First-principles data

Compound & Space group & Case & Theory & Remark & Result & lab value \\
\hline
Cs2FeH4 & I4/mmm & - & DFT-PBEsol & - & ΔH$_f$ 0.1 eV/atom & - \\
CaLa2HfO6 & R-3 & - & MACE-MPA-0 (machine-learned potential) & - & minimum optical phonon frequency ω$_{min}$ at the Γ point (imaginary modes negative) 89.87 cm⁻¹ & - \\
CaO$_8$P$_2$Ti & C2/m & - & hybrid DFT (HSE06) & - & threshold energy for strong absorption (10 per micrometer) 4.743 eV; optical reflectivity at a wavelength of 589 nm 8.574 %; 589 nm refractive index 1.828; extinction coefficient κ (λ = 589 nm) 0.000; 193 nm refractive index 1.772; extinction coefficient κ (λ = 193 nm) 0.252 & - \\
Sb$_2$S$_2$Se & I4$_1$md, No. 109 & - & hybrid DFT (HSE06) & doubtful: it includes the strain energy of another functional's geometry & ΔH$_f$ -0.1 eV/atom & - \\
La$_2$FeAlSe$_6$ & Fm$\bar{3}$m, No. 225 & - & PET-OMat-S (machine-learned potential) & - & ΔH$_f$ -1.0 eV/atom & - \\
AgGaS2 & P3m1 & -1.5% uniaxial strain along [11-20] & GLLB-SC & doubtful: the cells may differ in a second way, such as a distortion that only some of them made, so their differences needn't come from the stated change & electron effective mass 0.16 m0 & - \\
Fe$_5$Co & P2/m, No. 10 & - & SevenNet-0 (machine-learned potential) & - & average volume per atom 11 Å³ per atom & - \\
Ta6FeP2 & P-62m & +2.25% shear strain between [1-100] and [11-20] & HSE12s+SOC & - & calculated bandgap 0.0 eV & - \\
BaAu$_5$ & P6/mmm, No. 191 & - & PET-OMat-S (machine-learned potential) & - & average volume per atom 23 Å³ per atom & volume = 21.23 Å³/atom (diffraction) \\
cadmium hexafluorozirconate & P$\bar{3}$1c, No. 163 & ε$_{biax}$ = -0.5% in the (0001) plane & DFT (r2SCAN) & - & calculated direct band gap 6.658 eV & - \\
RuTeSe & P2/m & - & LAK & doubtful: it includes the strain energy of another functional's geometry & ΔH$_f$ -0.3 eV/atom & - \\
zinc selenide & I4/mmm, No. 139 & - & r²SCAN+rVV10 & - & optical reflectivity at a wavelength of 589 nm 30.72 %; 589 nm refractive index 3.477; extinction coefficient κ (λ = 589 nm) 0.172; 193 nm refractive index 1.958; extinction coefficient κ (λ = 193 nm) 2.003 & ZnSe (zincblende, F-43m): refractive index = 2.43 (at 1400 nm, 300 K) \\
V$_2$TiZr$_2$N$_5$ & R3m, No. 160 & -1.5% axial strain in the [0001] direction & DFT-PBEsol & - & average volume per atom 10 Å³ per atom & - \\
Li3VSSe3 & R3m & - & hybrid DFT (HSE06) & - & calculated bandgap 2.6 eV & - \\
WMo$_4$Ni & P3m1, No. 156 & - & EAM (force field) & - & modulus of rigidity (Hill average) 46.76 GPa; Hill-averaged Young's modulus 124.7 GPa; stiffness matrix element C11 204.0 GPa; stiffness matrix element C12 92.74 GPa; stiffness matrix element C13 77.48 GPa; stiffness matrix element C33 221.6 GPa & - \\
SrMgSi & Pnma, No. 62 & +1% axial strain in the [100] direction & revM11 & - & calculated bandgap 4.3 eV & - \\
Sc$_3$Au$_2$Zn$_2$Sn$_2$ & Cm, No. 8 & - & r²SCAN+SOC & - & ΔH$_f$ -0.6 eV/atom & - \\
SrCa$_2$Pt$_9$ & R$\bar{3}$m, No. 166 & - & MACE-MPA-0 (machine-learned potential) & - & stiffness matrix element C44 50.24 GPa; ν (Hill average) 0.326; longitudinal wave velocity of the polycrystalline aggregate 3.885 km/s; transverse elastic wave velocity in the polycrystal 1.974 km/s; Debye temperature (elastic) 246.7 K & - \\
Co$_6$In$_2$SnSb & P$\bar{6}$m2, No. 187 & - & DFT (r2SCAN) & - & density 8.583 g/cc; mean nearest-neighbour distance 2.485 angstrom; lattice parameter a 4.240 angstrom; c lattice constant 10.23 angstrom; average distance from the Co site to its 11 nearest neighbors 2.691 angstrom & - \\
lead titanate & Amm2, No. 38 & - & PET-OMat-S (machine-learned potential) & - & average volume per atom 13 Å³ per atom & PbTiO3 (P4mm): volume = 12.67 Å³/atom (158 K, diffraction) \\
rhombohedral Ba$_2$BiTaO$_6$ & - & under 3 GPa & DFT-PBEsol & - & lattice parameter a 6.039 angstrom; c lattice constant 14.45 angstrom; density 8.302 g/cc; mean nearest-neighbour distance 2.152 angstrom; shortest Ba nearest-neighbour distance 2.647 angstrom; largest Ba–ligand distance in the first coordination shell 2.647 angstrom & - \\
PoBiBr & P3m1, No. 156 & - & PBE0 & - & threshold energy for strong absorption (10 per micrometer) 2.506 eV; optical reflectivity at a wavelength of 589 nm 33.94 %; 589 nm refractive index 3.789; extinction coefficient κ (λ = 589 nm) 0.089; 193 nm refractive index 0.558; extinction coefficient κ (λ = 193 nm) 1.994 & - \\
Ta$_4$RhSi & I422, No. 97 & - & DFT-PBEsol & - & DOS within ~0.2 eV of E$_F$ 0.827 states/eV per atom; modulus of rigidity (Hill average) 91.17 GPa; Hill-averaged Young's modulus 242.0 GPa; stiffness matrix element C11 331.7 GPa; stiffness matrix element C12 204.7 GPa; stiffness matrix element C13 168.3 GPa & - \\
PbZnTe2 & R3m & -2% biaxial strain in the (0001) plane & DFT (LDA) & doubtful & electron effective mass 0.27 m0 & - \\
Ru$_2$HfVN$_4$ & R3m, No. 160 & - & AM05 & - & DOS within ~0.2 eV of E$_F$ 0.457 states/eV per atom; spin polarization around the Fermi energy 78.96 %; highest spin magnetic moment among all atomic sites 0.959 Bohr magnetons & - \\
BAl3N2As2 & Cmm2 & - & DFT (r2SCAN) & - & average volume per atom 14 Å³ per atom & - \\
ordered AgTlS$_{1.5}$Te$_{0.25}$Se$_{0.25}$ & P1, No. 1 & +3.6% uniaxial deformation along [001], cell otherwise fixed & DFT (r2SCAN) & doubtful: the gap is so narrow that the bands may be crossed or inverted & calculated direct band gap 0.056 eV & - \\
Ta$_2$W$_5$ & R$\bar{3}$m, No. 166 & - & hybrid DFT (HSE06) & - & minimum optical phonon frequency ω$_{min}$ at the Γ point (imaginary modes negative) 138.8 cm⁻¹ & - \\
L10 TiRh & - & - & r²SCAN-L & - & average volume per atom 15 Å³ per atom & volume = 14.60 Å³/atom (diffraction) \\
C10H8As3O6Nb & C2 & - & r²SCAN+D3(BJ) & - & calculated bandgap 1.8 eV & - \\
Co$_2$Ni$_3$Pd$_3$ & P2/m, No. 10 & -2% axial strain in the [010] direction & SevenNet-l3i5 (machine-learned potential) & - & average volume per atom 13 Å³ per atom & - \\
Mg2CuAs2O8 & P-1 & - & PET-OMat-S (machine-learned potential) & - & B$_0$ 72 GPa & - \\